Relaxed structures from a DFT study of Hf on Ba's site in BaTiO3 (R3m)

They can include metastable forms and reference structures, such as a clean host or a free molecule. Learned potentials proposed many of the starting structures, and made any amorphous part.

A periodic cell (11 Ba, 1 Hf, 36 O and 12 Ti atoms, charge +2), relaxed in r2SCAN with forces of up to 0.17 eV/Å left:
60
Lattice="-5.6797 6.5584 -4.6628 2.8399 8.198 4.6628 5.6797 6.5584 -4.6628" pbc="T T T"
O 0.01 14.532 -7.193
O -1.389 12.244 -7.101
O 1.401 12.408 -7.052
O 2.779 9.866 -6.995
O -2.882 9.798 -6.91
Ba 0.035 9.867 -6.947
Ti -2.716 8.278 -5.802
Ti 2.981 8.126 -5.743
Ti 0.024 13.133 -5.63
O 4.167 8.998 -4.678
O -1.413 13.916 -4.663
O 1.362 13.955 -4.662
Ba 0.019 6.561 -4.616
O 2.799 6.552 -4.632
O -4.429 8.717 -4.609
O -1.501 9.035 -4.594
O 1.362 9.031 -4.595
Ba -2.792 11.485 -4.626
O 0.009 11.497 -4.649
Ba 2.876 11.501 -4.607
O 4.214 13.949 -4.572
Ba 0.017 16.413 -4.599
O -2.993 6.614 -4.511
O 2.842 16.417 -4.521
Hf -4.96 6.719 -4.087
Ti 2.99 4.973 -3.524
Ti 2.968 14.851 -3.47
Ti -2.67 4.863 -3.356
Ti 0.15 9.803 -3.437
Ti 5.715 9.887 -3.446
Ba 0.067 3.258 -2.269
O -1.438 5.709 -2.293
O 1.402 5.763 -2.266
O -0.008 8.204 -2.288
Ba 2.907 8.187 -2.282
O 1.386 10.62 -2.309
O 4.261 10.587 -2.281
O 7.04 10.552 -2.348
O 2.819 13.038 -2.254
Ba 0.031 13.141 -2.25
Ba 5.684 13.127 -2.305
O 4.217 15.55 -2.282
Ba -2.712 8.309 -2.179
O -1.504 15.458 -2.238
O 1.364 15.566 -2.207
O -1.467 10.783 -2.148
Ti -2.791 11.679 -1.153
Ti 0.146 6.569 -1.143
Ti 2.934 11.531 -1.143
O 0.024 4.835 0.041
O 1.356 7.35 0.007
Ba 0.041 9.848 0.03
O 1.334 12.307 0.047
O 4.175 12.262 0.021
O 6.961 12.25 -0.003
O -1.726 12.737 0.033
O 2.825 9.776 0.098
Ti 2.88 8.278 1.279
O 2.727 6.513 2.286
O 1.379 9.021 2.369

A periodic cell (11 Ba, 1 Hf, 36 O and 12 Ti atoms, charge +2), relaxed in r2SCAN with forces of up to 0.22 eV/Å left:
60
Lattice="-5.6797 6.5584 -4.6628 2.8399 8.198 4.6628 5.6797 6.5584 -4.6628" pbc="T T T"
O -1.306 12.275 -7.231
O -0.005 14.557 -7.14
O 2.757 9.856 -6.987
O 1.402 12.405 -7.008
O -2.89 9.813 -6.886
Ba 0.009 9.835 -6.941
Ti 2.946 8.123 -5.755
Ti -2.766 8.254 -5.796
Ti -0.005 13.124 -5.611
O 4.128 8.978 -4.665
O -0.046 11.482 -4.656
Ba -0.005 6.554 -4.62
O -1.559 9.011 -4.577
O 1.321 9.023 -4.594
Ba -2.825 11.477 -4.611
Ba 2.845 11.49 -4.609
O 1.323 13.937 -4.624
O 4.18 13.934 -4.576
Ba -0.016 16.403 -4.593
O -3.072 6.577 -4.517
O 2.796 16.392 -4.52
Hf -5.049 6.681 -4
Ti 2.933 14.828 -3.469
Ti -2.697 4.861 -3.359
Ti 0.107 9.796 -3.439
Ti 5.691 9.876 -3.448
O 7.022 10.557 -2.362
Ba 0.046 3.244 -2.279
O -1.449 5.699 -2.308
O 1.408 5.759 -2.26
O -0.039 8.195 -2.284
Ba 2.872 8.178 -2.29
O 1.346 10.613 -2.322
O 4.235 10.583 -2.283
O 2.785 13.027 -2.251
Ba 5.649 13.122 -2.314
O 4.188 15.536 -2.287
Ba -2.751 8.291 -2.18
Ba -0.011 13.137 -2.234
O 1.331 15.557 -2.186
O -1.501 10.774 -2.137
Ti 0.124 6.564 -1.156
Ti -2.828 11.673 -1.151
Ti 2.907 11.514 -1.14
O -0.004 4.818 0.029
O 1.32 7.338 0.01
O 4.22 7.331 -0.017
Ba 0.003 9.841 0.039
O 6.906 12.225 -0.023
O 1.298 12.297 0.043
O 4.14 12.252 0.025
O 5.601 14.731 0.014
O 1.18 2.117 0.054
O 2.78 9.769 0.068
O -1.789 12.705 0.073
Ti 5.805 13.163 1.117
Ti 2.847 8.276 1.272
O 2.709 6.523 2.3
O 4.174 8.924 2.347
O 1.359 9.02 2.369

A periodic cell (11 Ba, 1 Hf, 36 O and 12 Ti atoms, charge +2), relaxed in r2SCAN with forces of up to 0.21 eV/Å left:
60
Lattice="-5.6797 6.5584 -4.6628 2.8399 8.198 4.6628 5.6797 6.5584 -4.6628" pbc="T T T"
Ba -0.092 9.856 -6.975
O 2.879 9.814 -6.921
O 1.436 12.27 -6.93
O -1.395 12.363 -6.894
O 0.061 14.737 -6.868
O 1.445 17.309 -6.863
Ti -0.012 13.13 -5.968
Ti -2.951 8.06 -5.719
O 4.587 8.642 -4.669
O -1.353 9.029 -4.575
O 1.499 9.002 -4.61
O 0.026 11.434 -4.571
Ba 2.833 11.481 -4.642
O 1.441 13.956 -4.583
O 4.211 13.984 -4.585
O 2.785 16.513 -4.6
O -2.784 6.559 -4.547
O -4.105 9.099 -4.508
O -1.429 13.972 -4.542
Ti 5.68 9.767 -3.576
Ti -2.966 4.931 -3.498
Ti -0.096 9.901 -3.528
Ti 2.769 14.662 -3.515
O 1.424 5.768 -2.355
Ba 2.858 8.191 -2.369
O 4.247 10.569 -2.368
Ba 5.554 13.01 -2.407
Ba -0.017 3.269 -2.318
O -1.383 5.754 -2.251
Ba -2.851 8.199 -2.279
O -1.439 10.705 -2.285
Ba -0.061 13.128 -2.3
O 2.809 13.129 -2.303
O 1.269 15.588 -2.257
O 4.213 15.616 -2.255
O 0.005 8.165 -2.243
O 1.439 10.659 -2.248
Ti -0.036 6.571 -1.282
Ti 2.723 11.451 -1.175
Ti 5.486 16.434 -1.216
Ti -2.885 11.423 -1.138
Hf 7.898 14.675 -0.631
O 5.89 14.777 -0.05
O -0.012 4.803 0.038
Ba 2.823 4.913 -0.006
O 1.444 7.345 0.043
Ba -0.045 9.83 0.021
Ba 5.643 9.827 0.012
O 1.482 12.283 0.021
O 4.367 12.335 0.002
O 7.296 12.676 0.027
Ba 2.807 14.745 -0.005
O 2.847 9.826 0.085
O -1.336 12.333 0.074
Ti 2.793 8.144 1.012
Ti 5.602 13.05 1.193
O 5.678 11.534 2.286
O 1.373 8.902 2.403
O 2.784 6.743 2.524
O 4.018 8.995 2.78

A periodic cell (26 Ba, 78 O and 26 Ti atoms), relaxed in r2SCAN:
130
Lattice="-2.8399 11.4772 -4.6628 -8.5196 -1.6396 -9.3255 -5.6797 6.5584 9.3255" pbc="T T T"
O -9.984 9.018 -11.576
Ti -11.264 9.892 -10.492
Ba -8.489 -1.617 -9.292
Ba -8.493 8.213 -9.292
O -9.99 10.629 -9.287
O -8.551 3.231 -9.24
O -9.988 5.733 -9.248
O -11.39 8.156 -9.249
O -12.822 10.663 -9.234
O -7.147 10.659 -9.243
O -14.205 13.084 -9.223
Ti -8.419 1.699 -8.161
Ti -11.278 6.595 -8.189
Ti -8.419 11.532 -8.162
O -7.146 2.436 -6.951
Ba -8.498 4.935 -6.967
O -9.987 7.353 -6.954
Ba -11.341 9.841 -6.985
Ba -5.647 9.857 -6.963
O -8.553 -0.043 -6.913
O -9.98 2.464 -6.906
O -11.376 4.888 -6.909
O -5.706 4.878 -6.911
O -7.148 7.379 -6.915
O -8.55 9.795 -6.919
O -12.771 12.302 -6.897
O -9.986 12.302 -6.901
Ti -11.322 3.299 -5.894
Ti -11.346 13.125 -5.901
Ti -5.581 3.336 -5.831
Ti -8.428 8.248 -5.843
Ba -11.333 6.565 -4.655
O -5.71 1.596 -4.584
Ba -8.503 1.651 -4.645
O -9.947 4.097 -4.58
O -7.143 4.102 -4.578
O -4.305 4.073 -4.619
O -8.54 6.521 -4.58
Ba -5.656 6.574 -4.634
O -12.776 9.021 -4.573
O -9.986 9.024 -4.572
O -7.147 8.994 -4.627
O -4.306 9.02 -4.583
O -11.366 11.444 -4.558
O -5.712 11.438 -4.586
Ba -14.181 11.498 -4.639
Ba -8.508 11.482 -4.65
O -15.658 13.918 -4.612
O -12.818 13.946 -4.566
O -9.929 13.942 -4.565
Ti -11.352 9.849 -3.574
Ti -8.468 4.944 -3.548
Ti -2.744 4.974 -3.498
Ti -5.586 9.892 -3.504
Ti -14.108 14.818 -3.505
O -4.314 0.79 -2.295
Ba -11.334 3.296 -2.314
Ba -5.666 3.292 -2.313
O -12.798 5.734 -2.261
O -7.121 5.729 -2.264
O -1.465 5.711 -2.286
Ba -14.179 8.216 -2.302
Ba -8.499 8.202 -2.324
O -5.705 8.162 -2.255
Ba -2.816 8.215 -2.301
O -4.309 10.633 -2.296
Ba -11.337 13.132 -2.308
Ba -5.669 13.125 -2.316
O -12.814 15.56 -2.277
O -8.53 3.245 -2.234
O -2.872 3.236 -2.247
O -4.306 5.74 -2.249
O -9.984 5.753 -2.232
O -11.37 8.164 -2.23
O -12.818 10.658 -2.242
O -9.928 10.663 -2.236
O -7.142 10.661 -2.242
O -14.224 13.072 -2.244
O -8.525 13.086 -2.227
Ti -2.739 1.696 -1.16
Ti -11.302 6.597 -1.209
Ti -5.616 6.592 -1.206
Ti -14.104 11.536 -1.171
Ti -8.512 11.482 -1.24
O -1.47 2.432 0.043
Ba -8.495 4.931 0.012
Ba -2.828 4.929 0.021
Ba -5.661 9.842 0.006
Ba -11.338 9.857 0.028
O -12.826 12.27 0.044
Ba -8.499 14.771 0.02
O -4.303 2.463 0.092
O -11.375 4.882 0.094
O -5.693 4.882 0.096
O -12.823 7.382 0.089
O -9.951 7.376 0.078
O -7.147 7.39 0.097
O -4.298 7.359 0.053
O -8.527 9.805 0.102
O -9.978 12.303 0.093
O -7.088 12.304 0.098
O -11.383 14.718 0.085
Ti -5.66 3.287 1.096
Ti -8.48 8.224 1.114
Ti -5.67 13.131 1.089
Ti -11.259 13.176 1.166
Ba -5.658 6.565 2.34
O -7.142 4.111 2.43
O -4.252 4.107 2.429
O -8.535 6.523 2.428
Ba -11.335 6.578 2.363
O -9.981 9.022 2.42
O -7.106 9.019 2.414
O -4.312 9.027 2.429
O -5.687 11.442 2.438
Ba -8.499 11.498 2.358
O -9.984 13.915 2.377
O -7.137 13.945 2.425
O -8.537 16.357 2.425
Ti -5.659 9.857 3.427
Ti -8.433 4.97 3.484
Ti -8.421 14.82 3.497
O -7.126 5.728 4.727
Ba -8.492 8.218 4.695
O -8.545 13.075 4.749
O -4.303 5.755 4.765
O -5.692 8.162 4.765
O -7.141 10.662 4.755
Ti -5.606 6.607 5.802
O -7.146 7.382 7.085

A periodic cell (11 Ba, 1 Hf, 36 O and 12 Ti atoms, charge +2), relaxed in r2SCAN with forces of up to 0.19 eV/Å left:
60
Lattice="-5.6797 6.5584 -4.6628 2.8399 8.198 4.6628 5.6797 6.5584 -4.6628" pbc="T T T"
O -2.789 9.879 -7.021
Ba -0.014 9.876 -7.001
O 2.919 9.798 -6.91
O 1.474 12.303 -6.926
O -1.342 12.365 -6.918
O 0.104 14.778 -6.877
O 1.482 17.304 -6.869
Ti 0.075 13.121 -6.008
O 4.639 8.626 -4.667
Ba -2.794 11.494 -4.665
Ba 2.883 11.474 -4.669
Ba 0.021 16.388 -4.654
O -2.732 6.578 -4.571
O -1.3 9.034 -4.595
O 1.543 9.004 -4.599
O 0.071 11.442 -4.587
O 1.498 13.962 -4.596
O 4.275 13.974 -4.6
O 2.845 16.494 -4.605
O 1.647 19.212 -4.647
O -4.061 9.115 -4.522
O -1.389 13.99 -4.538
Ti 5.8 9.718 -3.621
Ti -0.038 9.903 -3.553
Ti 2.816 14.672 -3.524
Ba 2.913 8.176 -2.371
Ba 5.61 13.008 -2.414
O 1.483 5.757 -2.342
Ba -2.786 8.199 -2.309
O 4.205 10.627 -2.284
O -1.397 10.706 -2.292
Ba -0.003 13.119 -2.325
O 2.849 13.137 -2.299
O 1.337 15.589 -2.276
O 4.266 15.608 -2.264
O -1.334 5.764 -2.241
O 0.057 8.164 -2.242
O 1.461 10.668 -2.244
O -1.58 15.575 -1.918
Ti -0.006 6.594 -1.262
Ti -2.835 11.42 -1.151
Ti 2.838 11.412 -1.244
Ti 5.536 16.437 -1.226
Ti -0.025 16.271 -1.112
Hf 7.933 14.651 -0.605
O 1.49 7.347 0.05
Ba 0.019 9.839 0.011
O 4.397 12.334 0.019
Ba 2.874 14.744 -0.002
O 5.932 14.759 -0.043
O 0.015 4.782 0.063
O 2.868 9.839 0.093
O -1.31 12.34 0.063
O 1.455 12.334 0.077
Ti 2.848 8.153 1.016
Ti 0.006 13.113 1.069
Ti 5.639 13.058 1.203
Ba 2.859 11.475 2.326
O 1.42 8.894 2.425
O 2.837 6.747 2.538

A periodic cell (25 Ba, 1 Hf, 78 O and 26 Ti atoms, charge +2), relaxed in r2SCAN:
130
Lattice="-2.8399 11.4772 -4.6628 -8.5196 -1.6396 -9.3255 -5.6797 6.5584 9.3255" pbc="T T T"
O -9.934 4.126 -11.574
O -9.916 9.03 -11.566
Ti -11.324 9.858 -10.649
Ba -8.523 8.194 -9.335
O -8.558 3.154 -9.244
O -9.953 5.741 -9.234
O -11.345 8.164 -9.235
O -12.803 10.702 -9.228
O -9.903 10.678 -9.231
O -7.111 10.679 -9.243
O -14.207 13.109 -9.239
Ti -8.439 1.542 -8.265
Ti -11.353 6.565 -8.269
Ti -8.556 11.489 -8.252
Ba -5.795 9.773 -7.052
Ba -8.525 4.882 -7.019
Ba -11.363 9.847 -7.01
O -8.464 0.014 -6.867
O -9.999 2.431 -6.946
O -7.064 2.491 -6.888
O -11.371 4.879 -6.902
O -5.66 4.907 -6.909
O -9.937 7.381 -6.899
O -7.147 7.368 -6.914
O -8.538 9.8 -6.895
O -12.77 12.331 -6.906
O -9.971 12.322 -6.911
Ti -11.343 3.25 -5.94
Ti -5.673 3.276 -5.929
Ti -8.562 8.166 -5.926
Ti -11.398 13.129 -5.916
Hf -3.438 11.377 -5.252
Ba -8.518 1.652 -4.668
Ba -5.712 6.539 -4.667
Ba -11.364 6.559 -4.676
Ba -14.196 11.508 -4.665
Ba -8.558 11.468 -4.659
O -5.47 11.495 -4.661
O -5.671 1.629 -4.564
O -9.913 4.109 -4.599
O -7.129 4.141 -4.567
O -4.224 4.141 -4.553
O -8.534 6.552 -4.568
O -12.763 9.044 -4.584
O -9.962 9.03 -4.561
O -6.988 9.065 -4.594
O -4.091 9.405 -4.594
O -11.357 11.456 -4.578
O -15.57 13.998 -4.591
O -12.776 13.959 -4.576
Ti -8.551 4.905 -3.601
Ti -2.838 4.928 -3.571
Ti -11.393 9.829 -3.593
Ti -14.24 14.816 -3.609
Ti -5.724 9.814 -3.475
Ba -11.386 3.297 -2.311
Ba -5.722 3.301 -2.336
O -10.073 5.735 -2.254
O -11.426 8.12 -2.251
Ba -14.213 8.203 -2.325
Ba -8.557 8.184 -2.333
O -5.62 8.236 -2.328
Ba -2.822 8.25 -2.342
O -12.803 10.659 -2.25
O -7.063 10.694 -2.317
Ba -11.383 13.12 -2.348
O -8.505 13.098 -2.252
Ba -5.649 13.113 -2.34
O -4.253 0.845 -2.224
O -8.524 3.28 -2.249
O -2.807 3.257 -2.234
O -7.076 5.798 -2.23
O -4.291 5.771 -2.239
O -9.89 10.675 -2.234
O -4.214 10.732 -2.233
O -14.197 13.07 -2.23
O -12.722 15.593 -2.223
O -13.024 5.696 -1.856
Ti -14.211 11.484 -1.274
Ti -2.998 1.7 -1.193
Ti -11.424 6.546 -1.181
Ti -5.67 6.532 -1.235
Ti -8.544 11.51 -1.239
O -1.119 2.1 0.012
Ba -8.535 4.932 -0.018
Ba -2.833 4.948 0.005
Ba -11.353 9.84 -0.018
Ba -5.661 9.86 -0.003
Ba -8.522 14.751 0.012
O -7.023 2.488 0.091
O -4.184 2.458 0.079
O -11.292 4.919 0.126
O -5.661 4.912 0.07
O -9.879 7.403 0.078
O -7.088 7.422 0.075
O -4.233 7.399 0.072
O -8.489 9.827 0.071
O -12.747 12.283 0.089
O -9.934 12.313 0.08
O -7.07 12.321 0.077
O -11.354 14.704 0.082
O -12.653 7.452 0.171
Ti -8.502 8.217 1.056
Ti -11.384 13.096 1.071
Ti -5.66 13.127 1.052
Ti -5.752 3.334 1.151
Ba -11.331 6.56 2.342
Ba -5.671 6.582 2.32
Ba -8.518 11.49 2.325
O -7.083 4.098 2.385
O -4.255 4.117 2.426
O -8.492 6.526 2.421
O -9.948 9.042 2.422
O -7.078 9.046 2.435
O -4.302 9.046 2.423
O -5.696 11.477 2.423
O -7.173 14.033 2.423
O -9.933 14.025 2.465
O -8.597 16.553 2.575
Ti -8.547 4.941 3.413
Ti -5.683 9.865 3.392
Ti -8.526 14.725 3.477
O -7.071 5.73 4.743
Ba -8.529 8.211 4.661
O -4.286 5.771 4.819
O -5.688 8.185 4.804
O -7.143 10.721 4.756
O -8.559 13.185 4.755
Ti -5.71 6.547 5.7
O -7.145 7.251 7.122

A periodic cell (11 Ba, 1 Hf, 36 O and 12 Ti atoms, charge +2), relaxed in r2SCAN with forces of up to 0.35 eV/Å left:
60
Lattice="-5.6797 6.5584 -4.6628 2.8399 8.198 4.6628 5.6797 6.5584 -4.6628" pbc="T T T"
Ba 0.04 9.854 -6.975
O 2.81 9.885 -6.997
O 1.338 12.381 -7.014
O -2.879 9.817 -6.903
O -1.446 12.308 -6.906
O 1.48 17.251 -6.915
Ti -0.022 13.123 -6.001
Ti -2.696 8.264 -5.843
Ba 0.01 6.548 -4.651
Ba 2.86 11.477 -4.666
O 2.812 6.559 -4.588
O -1.475 8.99 -4.588
O 1.369 9.024 -4.571
O 4.204 9.043 -4.577
O 0.01 11.419 -4.594
Ba -2.826 11.471 -4.629
O 1.485 13.98 -4.589
O 4.248 13.953 -4.573
Ba 0.024 16.382 -4.637
O 2.887 16.46 -4.587
O -1.462 13.937 -4.535
Ti 5.638 9.744 -3.608
Ti 0.096 9.869 -3.529
Ti 2.887 14.684 -3.543
Ti -2.732 4.835 -3.426
Ba 0.11 13.065 -2.398
Ba 0.028 3.254 -2.307
O -1.455 5.752 -2.312
Ba -2.839 8.187 -2.316
Ba 2.85 8.19 -2.32
O 1.435 10.644 -2.269
O 2.867 13.11 -2.267
Ba 5.724 13.078 -2.311
O 1.371 5.762 -2.235
O -0.01 8.158 -2.223
O 5.631 8.213 -2.215
O -1.437 10.732 -2.228
O 4.221 10.675 -2.226
O 1.387 15.603 -2.248
O 4.314 15.592 -2.248
O -1.499 15.473 -2.105
O -2.814 13.303 -2.028
Ti 0.052 6.567 -1.215
Ti -2.832 11.37 -1.175
Ti 2.913 11.47 -1.202
Ti 5.73 16.247 -1.148
Hf -2.162 14.481 -0.46
Ba 0.029 9.828 0.024
O -1.539 12.583 0.04
O -0.209 14.752 -0.012
O 1.264 2.271 0.078
O 0.002 4.84 0.075
O 1.425 7.362 0.11
O 2.85 9.819 0.117
O 1.356 12.332 0.05
O 4.264 12.309 0.076
O 7.062 12.345 0.107
Ti 2.855 8.188 1.082
Ti 5.738 13.111 1.099
O 1.444 9.036 2.506

A periodic cell (25 Ba, 1 Hf, 78 O and 26 Ti atoms, charge +2), relaxed in r2SCAN with forces of up to 0.11 eV/Å left:
130
Lattice="-2.8399 11.4772 -4.6628 -8.5196 -1.6396 -9.3255 -5.6797 6.5584 9.3255" pbc="T T T"
O -9.919 4.127 -11.579
O -10.002 9.092 -11.568
Ti -11.395 9.821 -10.623
O -8.513 3.275 -9.299
Ba -8.538 8.195 -9.324
O -7.13 10.66 -9.253
O -9.968 5.76 -9.25
O -11.372 8.182 -9.248
O -12.819 10.669 -9.231
O -9.914 10.692 -9.236
O -14.199 13.084 -9.241
Ti -11.351 6.561 -8.261
Ti -8.527 11.458 -8.268
Ti -8.586 1.481 -8.21
Ba -8.522 4.903 -7.002
Ba -11.348 9.839 -7.007
Ba -5.665 9.833 -6.976
O -8.575 0.029 -6.895
O -9.963 2.49 -6.899
O -7.063 2.451 -6.947
O -11.364 4.898 -6.909
O -5.686 4.895 -6.912
O -9.915 7.395 -6.904
O -7.118 7.394 -6.908
O -8.511 9.819 -6.907
O -12.731 12.296 -6.904
O -9.926 12.311 -6.891
Ti -11.347 3.277 -5.937
Ti -5.698 3.268 -5.934
Ti -8.497 8.204 -5.92
Ti -11.317 13.112 -5.926
Ba -8.509 1.641 -4.662
Ba -11.331 6.56 -4.664
Ba -5.664 6.556 -4.669
Ba -8.516 11.47 -4.661
O -5.667 1.618 -4.566
O -9.904 4.123 -4.579
O -7.109 4.108 -4.588
O -4.212 4.142 -4.563
O -8.506 6.536 -4.573
O -12.787 9.021 -4.586
O -9.983 9.029 -4.563
O -7.076 9.047 -4.57
O -4.3 9.121 -4.598
O -11.371 11.45 -4.566
Ba -14.187 11.464 -4.646
O -9.948 13.948 -4.559
O -12.889 13.998 -4.611
O -15.801 14.293 -4.628
O -5.744 11.509 -4.531
Ti -8.482 4.925 -3.6
Ti -11.337 9.851 -3.577
Ti -5.64 9.864 -3.588
Ti -2.82 4.8 -3.496
Ti -14.163 14.707 -3.457
Ba -11.242 3.22 -2.39
O -14.272 13.188 -2.36
Ba -5.651 3.262 -2.33
O -2.779 3.271 -2.279
O -7.068 5.75 -2.254
Ba -14.183 8.164 -2.311
Ba -8.485 8.218 -2.338
O -5.673 8.172 -2.25
Ba -2.849 8.213 -2.34
Ba -11.371 13.112 -2.331
Ba -5.715 13.108 -2.294
O -12.825 15.619 -2.323
O -4.105 0.836 -2.243
O -8.49 3.245 -2.242
O -12.786 5.626 -2.203
O -9.955 5.746 -2.235
O -4.272 5.753 -2.239
O -11.409 8.157 -2.237
O -12.824 10.695 -2.247
O -9.947 10.656 -2.241
O -7.153 10.678 -2.209
O -4.275 10.673 -2.236
O -8.546 13.091 -2.225
Ti -5.665 6.562 -1.269
Ti -11.212 6.612 -1.185
Ti -14.213 11.337 -1.169
Ti -8.534 11.48 -1.246
Ti -2.788 1.547 -1.124
Hf -13.636 4.739 -0.611
O -11.638 4.949 -0.014
Ba -8.495 4.915 0
Ba -2.855 4.923 0.011
O -13.019 7.157 0.027
Ba -11.367 9.836 0.011
Ba -5.683 9.845 0.005
Ba -8.523 14.74 0.01
O -4.307 2.475 0.087
O -5.695 4.888 0.093
O -10.015 7.344 0.072
O -7.161 7.391 0.086
O -4.249 7.401 0.092
O -8.554 9.793 0.103
O -12.78 12.327 0.068
O -9.988 12.304 0.095
O -7.099 12.316 0.122
O -11.391 14.732 0.067
O -1.517 2.552 0.158
Ti -5.677 3.278 1.079
Ti -11.383 13.12 1.062
Ti -5.671 13.114 1.075
Ti -8.437 8.255 1.158
Ba -11.385 6.557 2.326
Ba -5.669 6.565 2.31
O -7.152 4.124 2.438
O -4.25 4.112 2.417
O -8.535 6.524 2.428
O -9.965 9.024 2.428
O -7.116 9.006 2.396
O -4.302 9.031 2.44
O -5.696 11.442 2.433
Ba -8.528 11.483 2.354
O -9.897 14.015 2.405
O -7.103 14.016 2.451
O -8.455 16.55 2.541
Ti -8.509 4.939 3.428
Ti -5.626 9.877 3.449
Ti -8.512 14.663 3.5
O -4.292 5.745 4.74
Ba -8.535 8.2 4.665
O -7.126 10.689 4.748
O -8.492 13.216 4.726
O -7.106 5.752 4.786
O -5.708 8.17 4.796
Ti -5.647 6.534 5.696
O -6.887 7.323 7.467

A periodic cell (11 Ba, 1 Hf, 36 O and 12 Ti atoms, charge +2), relaxed in r2SCAN with forces of up to 0.20 eV/Å left:
60
Lattice="-5.6797 6.5584 -4.6628 2.8399 8.198 4.6628 5.6797 6.5584 -4.6628" pbc="T T T"
Hf -0.209 12.482 -8.703
O 1.223 12.398 -7.155
O 2.759 9.916 -7.007
O -1.323 12.259 -7.043
Ba -0.012 9.702 -6.858
O 1.433 17.242 -6.884
Ti -3.044 8.108 -5.746
Ti -0.01 13.085 -5.64
O 4.269 9.172 -4.709
O 0.034 11.519 -4.652
O -1.383 13.931 -4.68
O 1.422 13.955 -4.679
Ba -0.057 6.53 -4.622
O -2.854 6.654 -4.642
O 3.343 6.652 -4.631
O 1.449 8.968 -4.579
O -1.391 9.075 -4.574
Ba 2.812 11.478 -4.643
O 4.287 13.923 -4.632
O 2.872 16.377 -4.537
O 1.534 19.018 -4.535
Ti -2.823 4.875 -3.451
Ti -0.016 9.699 -3.473
Ti 5.591 9.7 -3.538
Ti 2.765 14.824 -3.464
Ti 2.693 4.804 -3.394
O 5.605 8.139 -2.531
O 1.463 5.772 -2.365
Ba -0.048 3.285 -2.336
O 2.828 3.304 -2.332
O -1.483 5.774 -2.29
Ba -2.883 8.204 -2.302
O -0.023 8.248 -2.301
Ba 2.817 8.162 -2.284
O 4.242 10.645 -2.311
O 1.436 10.667 -2.261
Ba -0.055 13.137 -2.264
O 2.827 13.069 -2.28
Ba 5.663 13.104 -2.289
O 1.455 15.522 -2.325
O -1.412 15.59 -2.289
O -1.439 10.73 -2.232
O 4.331 15.53 -2.182
Ti 2.818 11.445 -1.284
Ti -2.864 11.516 -1.272
Ti -0.101 6.542 -1.052
Ti 5.73 16.298 -1.116
O 1.417 2.52 0
Ba 2.823 4.927 0.022
O 0.031 4.994 -0.016
O 1.43 7.421 0.042
Ba -0.045 9.852 0.025
Ba 5.652 9.856 0.028
O 4.307 12.359 0.021
O 2.863 9.835 0.053
O 1.302 12.337 0.051
O -1.62 12.624 0.078
Ti 2.731 8.265 1.179
O 1.426 9.093 2.283
O 2.791 6.578 2.373
